DFT results

Q: What does r²SCAN+D3(BJ)-ATM give for Zn3SbI3 [Pm]?
A: The lowest zone-center optical phonon frequency (negative if imaginary) is 33.16 cm^-1, the ⟨ε_∞⟩ is 5.758 and the direction-averaged n(0) is 2.400.

Q: What does PET-MAD-S 1.6 (machine-learned potential) give for Pb2GeS2Se [I4/mmm]?
A: The formation energy per atom is -0.5 eV atom⁻¹.

Q: What does r²SCAN+D3(BJ) give for LiAgSO4 [I-4] (remark: doubtful)?
A: The orientationally averaged effective hole mass (harmonic average) is 8.066 mₑ.

Task: estimate the PET-MAD-S 1.6 (machine-learned potential) result for GaNbO4 [I-4].
Answer: incompressibility 10 GPa

Task: estimate the r²SCAN+D3(BJ) result for LaCuS2 [P3m1] (external pressure of 3 GPa).
Answer: theoretical minimum direct energy gap 2.153 eV

Task: estimate the DFT (PBEsol) result for MgZr3P [Pm-3m].
Answer: incompressibility 100 GPa

Q: What does DFT (PBEsol) give for SrCaCo4Ge4 [Cmmm] (remark: without LO-TO splitting)?
A: The maximum zone-center phonon frequency (no LO-TO splitting) is 302 cm^-1.

Experimentally, RbScO2 (P63/mmc) has a volume of 14.63 Å³/atom (diffraction).
Task: estimate the r²SCAN+D3(BJ)-ATM result for RbScO2 [P63/mmc].
Answer: atomic volume 14 Å^3/atom

Q: What does rMGGAC give for KRbMg2As2 [P4mm]?
A: The theoretical band gap E_g is 2.4 eV.

Task: estimate the r2SCAN meta-GGA result for AlTaO4 [P2/c].
Answer: avg. NN distance at the Ta site (6 neighbors) 1.999 Å

Task: estimate the r²SCAN+rVV10 result for CdZnAl4O8 [R3m].
Answer: electron effective mass m* 0.34 mₑ

Q: What does WC give for LaYCu2O6 [R32]?
A: The formation energy per atom is -2.0 eV atom⁻¹.

Task: estimate the HSE06 hybrid DFT result for Y2LaSi6 [P6/mmm] (in the unit cell of Ca2LaSi6) (remark: doubtful).
Answer: DOS near E_F (about ±0.2 eV) 0.452 states/eV per atom

Task: estimate the PET-OMat-S (machine-learned potential) result for Ca2PdRh [Fm-3m].
Answer: G_H 19.58 GPa, E_VRH 53.06 GPa, c11 74.83 GPa, c12 54.04 GPa, c44 29.87 GPa and Hill-averaged Poisson ratio 0.355

Task: estimate the r²SCAN+rVV10 result for Ni5Pt3Al2 [Pm].
Answer: DOS near E_F (about ±0.4 eV) 1.125 states/eV per atom and energy relative to the composition-weighted average of Ni4Al and Pt4Al in their I4/m forms -62.71 meV/atom

Q: What does HSE12s give for YFeAl2 [Cmcm] (remark: doubtful: the cell isn't fully relaxed)?
A: The net magnetization is 0.7 μB per atom.

Q: What does vdW-DF3-opt2 give for Ga4In2N2Sb3As [P1] (remark: doubtful: it includes the strain energy of another functional's geometry)?
A: The energy relative to the composition-weighted average of Ga2InNSb2 and Ga2InNAs2 in their Imm2 forms is 11.24 meV/atom.

Q: What does r2SCAN meta-GGA give for CuInAl3GaO8 [R3m]?
A: The formation energy per atom is -2.4 eV atom⁻¹.

Q: What does r²SCAN+D3(BJ)-ATM give for KP3 [I4/mcm]?
A: The atomic volume is 30 Å^3/atom.

Q: What does DFT (PBEsol) give for Rb2KTlI4 [P2/m] (under uniaxial strain of +2.4% in the [100] direction)?
A: The atomic volume is 45 Å^3/atom.

Task: estimate the HSE06 hybrid DFT result for ZrV2N [P4/nmm].
Answer: lowest zone-center optical phonon frequency (negative if imaginary) -99.41 cm^-1

Q: What does r2SCAN meta-GGA give for K3InI4 [I4/mmm] (under uniaxial strain of +2% in the [100] direction) (remark: without LO-TO splitting)?
A: The maximum zone-center phonon frequency (no LO-TO splitting) is 112 cm^-1.

Q: What does r²SCAN+D3(BJ)-ATM give for AgAlS2 [R-3m] (remark: without LO-TO splitting)?
A: The maximum zone-center phonon frequency (no LO-TO splitting) is 469 cm^-1.

Task: estimate the GW (G0W0@HSE06) result for Mg6SO3Se2 [P1] (external pressure of 3 GPa).
Answer: theoretical minimum direct energy gap 4.840 eV